## SmScO3 [Pnma]
HSE06 results
remark: 4f levels left out
calculated band gap: 6.23 eV
expt.: SmScO3 (Pnma): band gap 5.55 eV (film, ellipsometry)

## Mg5Bi2Te2 [P-4m2]
HSE06 results
calculated band gap: 1.29 eV

## Ni4GaN [Cmmm]
r2SCAN results
ΔHf: -0.12 eV/atom

## Sr2CdTeO6 [P2_1/c]
r2SCAN results
volumetric mass density: 6.16 g/cm3
energy above the lowest-energy combination of other phases: -31 meV per atom
E_coh: 4.57 eV/atom

## Sn(SO4)2 [Pc]
HSE06 results
calculated band gap: 4.64 eV

## Ba2Nb7O8S2 [I4/mmm]
r2SCAN results
magnetic moment per atom: 0.00 Bohr magnetons per atom

## Ba4Hf4O11(O2) [Immm]
DD-RSH-CAM with spin-orbit coupling results
offset of the lowest direct gap above the band gap calculated with DD-RSH-CAM: 0.09 eV

## Pt2Mo-type VNi2 [Immm]
the RPA on formation and cohesion (on r2SCAN's orbitals) results
ACFDT-RPA formation energy: -0.22 eV/atom